{"compound": "TbCuAs2", "space_group": "P4/nmm, tetragonal", "system": "+1.5% (001) biaxial strain", "method": "PBEsol", "lattice constant a [angstrom]": 3.940, "unit cell dimension c [angstrom]": 9.376, "calculated density [g/cm3]": 8.497, "average distance from each atom to its closest neighbor [angstrom]": 2.671, "smallest first-neighbour distance of terbium [angstrom]": 2.938, "longest Tb–X distance (X = first-shell neighbor) [angstrom]": 3.137, "lab value": "unstrained TbCuAs2 (ZrCuSi2 type, P4/nmm): a = 3.882, c = 9.867 Å (11 K, high-resolution neutron powder diffraction)"}
{"compound": "bcc Ag", "system": "+2.4% strain applied along the [001] axis", "method": "optB88-vdW", "density of states N(E) averaged over approximately EF ± 0.2 eV [states/eV per atom]": 0.278, "average electron speed at the Fermi level [10⁵ m/s]": 13.95}